DFT results

We ran rVV10 on HfSnS₃Se (space group Pm) and found that its lowest ω_opt(Γ) (< 0 if imaginary) is 37.55 cm-1.

We ran DFT (PBEsol) on ordered Hf₀.₂₅Zr₀.₅Ti₀.₂₅O₂ (space group P-42m) (-1% biaxial strain in the (100) plane) (remark: without LO-TO splitting) and found that its top zone-centre optical mode is 735 cm-1.

We ran HSE06 hybrid DFT on RuAuZnSn (space group F-43m) and found that its theoretical band-gap energy is 0.00 eV.

As measured, CdCu2SiS4 (Pmn21) has a volume of 19.24 Å³/atom (diffraction). When CdCu2SiS4 (space group Pmn21) is calculated with SevenNet-l3i5 (machine-learned potential), the volume is 19.5 A^3/atom.

When Cu₂MnSnTeSe₃ (space group Cm) is calculated with DFT-LDA, the near-Fermi-level density of states (DOS, window half-width ≈ 0.2 eV) is 0.192 states/eV per atom, the spin polarization near the Fermi level is 12.32 % and the largest on-site spin moment is 4.022 Bohr magnetons.

We ran HSE06 hybrid DFT on Zr2CoGe (space group P21/m) and found that its formation energy per atom is -0.50 eV/atom.

We ran AM05 on SrAcInO₄ (space group I4mm) and found that its hole effective mass (harmonic mean over directions) is 0.702 m_0.

When ordered K₀.₅Na₀.₅LiSe (space group P4mm) is calculated with r2SCAN+D3(BJ), the median optical excitation energy is 6.662 eV.

We ran r2SCAN+D3(BJ) on K₂MgGeSe₄ (space group I-42m) (+2.4% biaxial strain in the (110) plane) and found that its one-third of the trace of the high-frequency dielectric tensor is 4.603 and its n_avg (long-wavelength limit, mean over directions) is 2.145.

When Cu₂NiSiO₄ (space group P2/m) (-1.6% uniaxial strain along [001]) is calculated with r2SCAN meta-GGA, the largest on-site spin moment is 1.634 Bohr magnetons, the strain energy per atom is 2.309 meV/atom and the uniaxial stress (+ tensile, − compressive) is -4.529 GPa.

When SnHg₂ZnTe₄ (space group Pmm2) is calculated with DFT (PBEsol), the volume is 34.8 A^3/atom.

We ran r2SCAN meta-GGA on CsPb2F5 (space group I4/mmm) (-0.8% uniaxial strain along [100]) and found that its lattice constant c is 13.86 Å, its density is 6.909 g/cm³, its average nearest-neighbour interatomic distance is 2.448 Å, its minimum distance from Pb to its nearest neighbors is 2.323 Å, its d_max from Pb to its first coordination shell is 2.403 Å and its mean transverse strain ε_trans is 0.226 %.